Q: What does r2SCAN give for LiBa2CuF6 (space group Fm-3m)?
A: The cell volume per atom is 13.6 Å³/atom.

Q: What does r²SCAN+rVV10 give for NbTa$_{2}$B$_{3}$S$_{2}$ (space group P3m1)?
A: The cell volume per atom is 13.6 Å³/atom.

Q: What does r2SCAN give for Zn$_{36}$Nd$_{6}$Ba$_{11}$Na (space group Imm2)?
A: The cell volume per atom is 24.9 Å³/atom.

Task: estimate the PBE result for V$_{2}$Mn$_{3}$S$_{8}$ (space group P-3m1).
Answer: cell volume per atom 16.7 Å³/atom

Q: What does r2SCAN give for Ta4O7Cl5 (space group Pmmm)?
A: The cell volume per atom is 22.5 Å³/atom.

Task: estimate the r2SCAN result for NbGdB$_{4}$ (space group P6/mmm).
Answer: cell volume per atom 10.6 Å³/atom

Task: estimate the PBE result for Ga$_{2}$Pd$_{7}$ (space group C2/m).
Answer: cell volume per atom 15.1 Å³/atom

Task: estimate the PBE result for IrUY$_{4}$ (space group P4/mcc).
Answer: cell volume per atom 27.7 Å³/atom

Q: What does PBE give for MnCuKS$_{3}$ (space group Cmcm)?
A: The cell volume per atom is 20.2 Å³/atom.

Task: estimate the r²SCAN+rVV10 result for SnGa$_{3}$Mn$_{5}$Ti (space group Cm).
Answer: cell volume per atom 15.2 Å³/atom

Q: What does r2SCAN give for BaSi6N8 (space group Imm2)?
A: The cell volume per atom is 12.0 Å³/atom.

Q: What does r2SCAN give for Na2HgPdF6 (space group P21/c)?
A: The cell volume per atom is 13.9 Å³/atom.

Task: estimate the r2SCAN result for spinel Y2CdS4 (space group Fd-3m).
Answer: cell volume per atom 25.4 Å³/atom

Q: What does r2SCAN give for TlGeCl$_{3}$ (space group R3m)?
A: The cell volume per atom is 44.2 Å³/atom.

Task: estimate the HSEsol result for ScSeBr (space group Pmmn).
Answer: cell volume per atom 27.7 Å³/atom

Q: What does optB86b-vdW give for AgTlSe (space group Pnma)?
A: The cell volume per atom is 24.3 Å³/atom.
In experiments on it, the volume is 25.11 Å³/atom (diffraction).

Task: estimate the PBE result for AlMo (space group Pm-3m).
Answer: cell volume per atom 15.3 Å³/atom

Q: What does r2SCAN give for NiPbF$_{6}$ (space group R-3)?
A: The cell volume per atom is 13.4 Å³/atom.
In experiments on NiPbF6 (R-3), the volume is 13.71 Å³/atom (diffraction).

Task: estimate the PBE result for NbHSe2 (space group P63/mmc).
Answer: cell volume per atom 19.7 Å³/atom

Q: What does r²SCAN+U give for CoMgF$_{6}$ (space group P2$_{1}$/c)?
A: The cell volume per atom is 11.5 Å³/atom.

Task: estimate the PBE result for InLa$_{2}$Ge$_{2}$ (space group P4/mbm).
Answer: cell volume per atom 26.7 Å³/atom

Q: What does r2SCAN give for Ru$_{2}$LuB$_{2}$ (space group Fddd)?
A: The cell volume per atom is 13.9 Å³/atom.

Task: estimate the PBE result for PtBa (space group P6$_{3}$/mmc).
Answer: cell volume per atom 31.0 Å³/atom
As measured, it has a volume of 30.01 Å³/atom (293 K, diffraction).

Task: estimate the r²SCAN+U result for MnNa$_{3}$O$_{4}$ (space group Pmn2$_{1}$).
Answer: cell volume per atom 14.5 Å³/atom

Task: estimate the r2SCAN result for ErAsTe (space group Pnma).
Answer: cell volume per atom 24.7 Å³/atom
In experiments on ErAsTe (Pnma), the volume is 24.27 Å³/atom (153 K, diffraction).

Q: What does r2SCAN give for CsMnN (space group P4/nmm)?
A: The cell volume per atom is 26.0 Å³/atom.

Q: What does r2SCAN give for FeF$_{4}$ (space group P2$_{1}$/c)?
A: The cell volume per atom is 12.5 Å³/atom.

Task: estimate the r²SCAN+U+rVV10 result for WNiCsCl$_{6}$ (space group P312).
Answer: cell volume per atom 29.9 Å³/atom

Task: estimate the PBE result for TmP (space group Fm-3m).
Answer: cell volume per atom 21.7 Å³/atom

Task: estimate the r2SCAN result for NiThSb (space group P-62m).
Answer: cell volume per atom 22.7 Å³/atom

Q: What does r2SCAN give for Ar$_{2}$AgVF$_{6}$ (space group Fm-3m)?
A: The cell volume per atom is 16.1 Å³/atom.

Task: estimate the r2SCAN result for ZnEu$_{2}$N$_{2}$ (space group I4/mmm).
Answer: cell volume per atom 16.8 Å³/atom